orthorhombic disilver sulfate (Fddd, #70); DFT (r2SCAN); computed energy band gap: 1.65 eV; vs experiment: optical gap 3.86 eV (at room temperature, by diffuse reflectance, on a polycrystalline sample)
SnMg₂SiO₆ (R3, #146), point defect Ga_Sn, 1 in 4; PBE+rVV10L; net spin magnetisation per cell: 0.998 μB; largest local magnetic moment (spin contribution): 0.095 μB